When LuScAl2O6 (P4/mmm) is calculated with SevenNet-0 (machine-learned potential), the Hill shear modulus is 104.2 GPa, the polycrystalline Young's modulus (Hill) is 270.1 GPa, the single-crystal elastic constant C11 is 407.5 GPa, the single-crystal elastic constant C12 is 127.9 GPa, the single-crystal elastic constant C13 is 126.6 GPa and the single-crystal elastic constant C33 is 405.4 GPa.

We ran PET-OMat-S (machine-learned potential) on SrAg$_{2}$As$_{2}$ (P4/nmm, no. 129) and found that its Hill shear modulus is 17.57 GPa, its polycrystalline Young's modulus (Hill) is 48.12 GPa, its single-crystal elastic constant C11 is 82.36 GPa, its single-crystal elastic constant C12 is 52.64 GPa, its single-crystal elastic constant C13 is 48.42 GPa and its single-crystal elastic constant C33 is 90.29 GPa.

When HfZrNbN$_{3}$ (P3m1, no. 156) is calculated with PET-MAD-S 1.6 (machine-learned potential), the Hill shear modulus is 114.9 GPa, the polycrystalline Young's modulus (Hill) is 293.9 GPa, the single-crystal elastic constant C11 is 363.4 GPa, the single-crystal elastic constant C12 is 128.1 GPa, the single-crystal elastic constant C13 is 169.6 GPa and the single-crystal elastic constant C33 is 335.4 GPa.

When K$_{2}$PdC$_{2}$ (P$\bar{3}$m1, no. 164) (at the lattice parameters of Rb$_{2}$PdC$_{2}$) is calculated with r2SCAN, the Hill shear modulus is 13.13 GPa, the polycrystalline Young's modulus (Hill) is 33.71 GPa, the single-crystal elastic constant C11 is 26.09 GPa, the single-crystal elastic constant C12 is 7.55 GPa and the single-crystal elastic constant C13 is 5.55 GPa.

We ran PBEsol on RbNbSe$_{3}$ (Amm2, no. 38) (remark: doubtful) and found that its Hill shear modulus is 12.28 GPa, its polycrystalline Young's modulus (Hill) is 32.91 GPa, its Voigt-Reuss-Hill Poisson ratio ν$_{VRH}$ is 0.340, its longitudinal acoustic velocity (polycrystalline average) is 3.157 km/s, its isotropic aggregate V$_{S}$ is 1.555 km/s and its Debye temperature from elastic wave velocities is 172.9 K.

We ran PBE on In$_{2}$GaPAs$_{2}$ (Imm2, no. 44) and found that its Hill shear modulus is 30.43 GPa, its polycrystalline Young's modulus (Hill) is 77.14 GPa, its Voigt-Reuss-Hill Poisson ratio ν$_{VRH}$ is 0.267, its hardness (Vickers, empirical estimate) is 4.595 GPa, its longitudinal acoustic velocity (polycrystalline average) is 4.375 km/s and its isotropic aggregate V$_{S}$ is 2.465 km/s.

We ran PET-MAD-S 1.6 (machine-learned potential) on Hg$_{2}$PF (R3m, no. 160) and found that its Hill shear modulus is 6.71 GPa, its polycrystalline Young's modulus (Hill) is 19.07 GPa, its single-crystal elastic constant C11 is 82.29 GPa, its single-crystal elastic constant C12 is 62.33 GPa, its single-crystal elastic constant C13 is 25.96 GPa and its single-crystal elastic constant C33 is 34.07 GPa.

We ran SevenNet-0 (machine-learned potential) on Pb$_{3}$SnS$_{4}$ (P4/mmm, no. 123) and found that its Hill shear modulus is 22.16 GPa, its polycrystalline Young's modulus (Hill) is 57.92 GPa, its single-crystal elastic constant C11 is 78.59 GPa, its single-crystal elastic constant C12 is 52.34 GPa, its single-crystal elastic constant C13 is 19.27 GPa and its single-crystal elastic constant C33 is 110.5 GPa.

We ran PBEsol on Ba$_{2}$AlSbO$_{6}$ (P4/mmm, no. 123) and found that its Hill shear modulus is 107.2 GPa, its polycrystalline Young's modulus (Hill) is 260.4 GPa, its single-crystal elastic constant C11 is 291.9 GPa, its single-crystal elastic constant C12 is 95.82 GPa and its single-crystal elastic constant C13 is 95.34 GPa.

We ran MACE-MPA-0 (machine-learned potential) on Mg$_{4}$MnO$_{5}$ (R$\bar{3}$m, no. 166) and found that its Hill shear modulus is 92.06 GPa, its polycrystalline Young's modulus (Hill) is 228.4 GPa, its single-crystal elastic constant C11 is 291.6 GPa, its single-crystal elastic constant C12 is 90.71 GPa, its single-crystal elastic constant C13 is 65.79 GPa and its single-crystal elastic constant C33 is 294.4 GPa.

Experimentally, ZnS (F-43m) has a shear modulus of 32.3 GPa (sphalerite, isotropic polycrystal average), a Young's modulus of 74.5 GPa (Cleartran), a C11 of 98.1 GPa (zinc blende), a C12 of 65.3 GPa (single crystal, 300 K) and a C44 of 44.6 GPa (cubic). When zinc-blende ZnS (F-43m) is calculated with PBEsol, the Hill shear modulus is 34.89 GPa, the polycrystalline Young's modulus (Hill) is 90.89 GPa, the single-crystal elastic constant C11 is 104.8 GPa, the single-crystal elastic constant C12 is 62.71 GPa and the single-crystal elastic constant C44 is 48.95 GPa.

When ZrSe$_{2}$ (P$\bar{3}$m1, no. 164) is calculated with PBE+D3(BJ), the Hill shear modulus is 26.66 GPa, the polycrystalline Young's modulus (Hill) is 64.00 GPa, the single-crystal elastic constant C11 is 110.5 GPa, the single-crystal elastic constant C12 is 22.15 GPa, the single-crystal elastic constant C13 is 8.76 GPa and the single-crystal elastic constant C33 is 48.68 GPa.